* GeSi2N4 (P21/m), (010) surface, 5.9 Å film: PBE+D3(BJ) ionisation energy 6.17 eV
* monoclinic ordered Hf₀.₂₅Zr₀.₂₅Ti₀.₅N (C2/m): r2SCAN density of states within about 0.4 eV of the Fermi energy 0.392 states/eV per atom
* (001) cubic MoSi surface (P2₁3), 4.8-Å-thick slab: PBEsol work function Φ 4.69 eV
* In3GaTe2SeS, sheet: PBE+D3(BJ) (remark: doubtful: it includes the strain energy of another functional's geometry) alloy formation energy referenced to the corresponding In₄Te₂SeS and Ga₄Te₂SeS sheets 5.443 meV atom⁻¹
* WNi4 (I4/m): MEAM (force field) atomic volume 11.7 A^3/atom; vs measured: volume 11.67 Å³/atom (diffraction)
* rhombohedral In (R-3m), Hᵢ×, pure-element reservoirs, 27-atom supercell: vdW-DF-cx (remark: doubtful: it includes the strain energy of another functional's geometry) formation energy E_f 0.85 eV
* (010) monoclinic ordered Hf₀.₅Zr₀.₅O₂ surface (Pc), 15.1-Å-thick slab: LDA calculated E_gap 3.41 eV
* monoclinic W₃Ge₂Si₄ (C2/m): r2SCAN mean nearest-neighbour (NN) distance of germanium for a coordination number of 10 2.666 Å
* monoclinic ordered Sr₀.₅Ca₀.₅ZrAl₄ (Cm), Alᵢ×, cell size N_atoms = 36: LDA density of states within about 0.4 eV of the Fermi energy 0.428 states/eV per atom
* monoclinic Hf₂ZrWC₄ (C2/m): PBEsol a 10.68 Å, cell length b 3.211 Å, lattice parameter c 5.560 Å, calculated density 12.04 g/cc, average nearest-neighbour interatomic distance 2.237 Å, lattice angle β of the conventional cell 100.1 degrees
* (311) cubic Ni surface (Fm-3m), 8.3-Å-thick slab: PBE work function Φ 4.30 eV; vs measured: Ni (A1 (fcc), Fm-3m): work function 5.01 eV (photoelectric emission)
* Nb2InC MAX phase (P63/mmc), N substituting for C, 1 in 8: PBEsol density of states within about 0.4 eV of the Fermi energy 0.451 states/eV per atom
* (11-20) trigonal PbGe₃ surface (P3m1), 10.5-Å-thick slab: PBE+D3 calculated E_gap 0.00 eV
* hexagonal ordered Zr₀.₅Ti₀.₅N (P-6m2): PET-OMat-S (machine-learned potential) enthalpy of formation -1.66 eV atom⁻¹
* orthorhombic NiGe (Pnma), (001) surface, 5.8 Å film: PBE surface formation energy 1.29 J/m2
* TaNi2 (I4/mmm): PBEsol a 3.135 Å, lattice parameter c 7.795 Å, calculated density 12.93 g/cc, average nearest-neighbour interatomic distance 2.569 Å, minimum interatomic distance 2.569 Å; vs measured: a = 3.154, c = 7.905 Å (diffraction)
* rhombohedral TiTaCN (R3m), F(C), substituted fraction x = 1/7: PBEsol density of states within about 0.4 eV of the Fermi energy 0.359 states/eV per atom
* ThCu2Si2 (I4/mmm): r2SCAN a 4.119 Å, lattice parameter c 9.741 Å; vs measured: a = 4.104, c = 9.864 Å (ThCr2Si2 type, X-ray diffraction)
* triclinic Ba₂NaAgCu₂O₄ (P-1): MACE-MPA-0 (machine-learned potential) Debye temperature from elastic constants 200.4 K
* (11-20) wurtzite AlP surface (P6₃mc), 5.8-Å-thick slab: PBEsol E_vac − E_CBM 4.56 eV
* orthorhombic CaBi₂ (Cmcm): PBEsol (remark: doubtful) density of states within about 0.2 eV of the Fermi energy 0.396 states/eV per atom
* Al2Ga2AsPSb2 (Pm): PBE calculated density 4.322 g/cc, average nearest-neighbour interatomic distance 2.495 Å, a 7.256 Å, cell length b 4.189 Å, lattice parameter c 7.271 Å, lattice angle β of the conventional cell 109.3 degrees
* ZrTiO4 (Pmn21), (100) surface, 5.8 Å film: PBEsol ionisation energy 7.55 eV
* GeC, 2D sheet: revTPSS E_vac − E_CBM 2.68 eV